[r2SCAN+SOC] La4GeAsTe2 (space group P2/m, no. 10), biaxially strained by +1% in the (010) plane: computed band gap = 0.0 eV
[HSE] fergusonite NbLaO4: computed band gap = 5.5 eV [observed: band gap 4.35 eV (monoclinic fergusonite, powder, UV-vis diffuse reflectance)]
[r²SCAN] ZnSe (space group Fm-3m): computed band gap = 0.0 eV [observed: ZnSe (F-43m): band gap 2.67 eV (300 K, direct)]
[HSE] Co7Mn (space group P-6m2, no. 187) (remark: doubtful: it relaxed to a cell whose proportions differ from the given one's by over 8%): computed band gap = 0.0 eV
[PBEsol+U] V2CaO6 (space group P-31m, no. 162), constrained to the SrV2O6 lattice: computed band gap = 2.1 eV
[HSE] Na3TeF (space group Pm-3m), +1% biaxial strain in the (001) plane: computed band gap = 3.0 eV
[r2SCAN+rVV10] beta-SnSe (space group Cmcm, no. 63), at 0.5 GPa: computed band gap = 0.2 eV [observed: SnSe (B29, Pnma) at ambient pressure: band gap 0.88 eV]
[HSE] AmO2 (space group Fm-3m) (remark: doubtful): computed band gap = 0.0 eV
[HSE] CaB6 (space group Pm-3m), on the lattice of BaB6 (remark: doubtful): computed band gap = 0.7 eV [observed: unstrained CaB6 (cubic hexaboride, Pm-3m): band gap 1.15 eV (single crystal, ARPES combined with RIXS and x-ray absorption)]
[HSE] Pb3Sn2Se3Te2 (space group R-3m, no. 166): computed band gap = 0.4 eV
[GW (G0W0@PBEsol)] NbRb3O4 (space group I-42m, no. 121), biaxially strained by +4.5% in the (100) plane: computed band gap = 4.9 eV
[HSE] Al2Ag2STe3 (space group P1, no. 1): computed band gap = 2.1 eV